First-principles data

At the r2SCAN meta-GGA level, scheelite-type strontium molybdate ((001) plane strained biaxially by -0.75%) shows a V/N of 14 A^3/atom. Experimentally, unstrained SrMoO4 (I41/a) has a volume of 14.55 Å³/atom (diffraction). According to AM05, Ga3BSb4 in R3m, no. 160 (remark: doubtful: it includes the strain energy of another functional's geometry) has a formation enthalpy of 0.1 eV per atom. According to rVV10, beryllium zinc iodide (BeZnI4) in I222, no. 23 has a formation enthalpy of -0.9 eV per atom. According to PET-MAD-S 1.6+D3(BJ) (machine-learned potential), PdRb2ClF2Br in Amm2, no. 38 has an arithmetic mean of the Voigt and Reuss shear moduli of 12.14 GPa, an E_Hill of 30.92 GPa, a Γ-point frequency of the computational cell's topmost phonon branch of 474.4 cm⁻¹, an enthalpy of mixing ΔH_mix from the Amm2 end members Rb2PdF3Br and Rb2PdCl3Br of 2.883 meV atom⁻¹, a VRH Poisson's ratio of 0.273 and a vL (polycrystal) of 3.056 km s⁻¹. At the PET-OMat-S (machine-learned potential) level, Ga2AlSb2As in Imm2 shows a ΘD (elastic) of 277.7 K. According to GFN1-xTB (tight binding), ordered AlP0.75Sb0.25 in Amm2, no. 38 (+2% uniaxial deformation along [100]) has an energy relative to the unstrained structure of 2.475 meV atom⁻¹ and a longitudinal stress in uniaxial tension (+) or compression (−) of 1.736 GPa. According to r2SCAN meta-GGA, scandium indium nitride (ScIn5N6) in P3m1, no. 156 has a formation enthalpy of -0.4 eV per atom. At the DFT (PBEsol) level, the Ba-Au-Sn compound BaAuSn in P-6m2, no. 187 (remark: doubtful: it relaxed to a cell whose proportions differ from the given one's by over 8%) shows a minimum optical phonon frequency ω_min at the Γ point (imaginary modes negative) of 72.79 cm⁻¹. According to DFT-LDA, sodium beryllium phosphide (NaBeP) in P-6m2, no. 187 has a calculated minimum direct band gap of 1.604 eV. According to HSE06 hybrid DFT, K4H2ClBr in P2/m, no. 10 has a calculated minimum direct band gap of 4.715 eV. At the DFT (PBEsol) level, Mg2La4TlGaN2 in I4/mmm shows a V/N of 23 A^3/atom. At the r2SCAN meta-GGA level, YLuO3 in Pnma (+1.5% biaxial strain in the (001) plane) shows an energy relative to the unstrained structure of 5.380 meV atom⁻¹ and a ⟨σ∥⟩ (tension positive) of 4.177 GPa. At the r2SCAN meta-GGA level, BSi2P in I-42d (+2.4% uniaxial strain along [100], other dimensions held) shows an energy relative to the unstrained structure of 6.298 meV atom⁻¹ and a longitudinal stress in uniaxial tension (+) or compression (−) of 5.560 GPa. At the EAM (force field) level, the Ti-Au compound Ti2Au in I4/mmm, no. 139 (remark: doubtful: it relaxed to a cell whose proportions differ from the given one's by over 8%) shows a minimum optical phonon frequency ω_min at the Γ point (imaginary modes negative) of 95.63 cm⁻¹. At the PET-MAD-S 1.6 (machine-learned potential) level, Cd2MgS2Se in I-4m2, no. 119 shows a V/N of 25 A^3/atom. According to HSE06+D3(BJ), SiS2 in Pna21 (remark: doubtful: it includes the strain energy of another functional's geometry) has an energy per atom referenced to the I-42d structure of 25.14 meV atom⁻¹. According to r2SCAN meta-GGA, CaAuZn2Si in I4mm (-3.6% uniaxial strain along [100], other dimensions held) has an average distance from each atom to its closest neighbor of 2.574 angstrom, a minimum distance from Ca to its nearest neighbors of 3.111 angstrom and a largest Ca–ligand distance in the first coordination shell of 3.565 angstrom. At the HSE06 hybrid DFT level, sodium scandium selenide (NaScSe2) in R-3m, no. 166 shows a calculated minimum direct band gap of 3.077 eV. According to r2SCAN meta-GGA, cubic FeBaO3 ((111) plane strained biaxially by -1.2%) has an average DOS within approximately ±0.2 eV of the Fermi level of 0.128 states/eV per atom, a spin polarization near the Fermi level of 64.02 %, a maximum site-projected spin moment of 3.380 μ_B, an energy relative to the unstrained structure of 4.150 meV atom⁻¹ and a ⟨σ∥⟩ (tension positive) of -4.622 GPa. According to WC, NaLiBe2P2 in P-3m1 has a mh* (harmonic average over directions) of 0.451 m₀. At the PET-OMAD-S (machine-learned potential) level, W2NbC2N in Amm2, no. 38 shows an arithmetic mean of the Voigt and Reuss shear moduli of 227.1 GPa, an E_Hill of 558.5 GPa, a VRH Poisson's ratio of 0.230, a vL (polycrystal) of 7.004 km s⁻¹, a shear sound speed (polycrystalline) of 4.149 km s⁻¹ and a ΘD (elastic) of 625.6 K. At the DFT (PBEsol) level, cobalt indium germanide (Co4In3Ge) in Pmmm, no. 47 shows a K0 of 148 GPa. According to HSE06 hybrid DFT, barium calcium antimonide (BaCa2Sb2) in P-3m1, no. 164 has an average electron effective mass of 0.49 m₀. According to r2SCAN meta-GGA, ordered LaAgZn0.5Hg0.5Ga2 in C222, no. 21 has a V/N of 21 A^3/atom.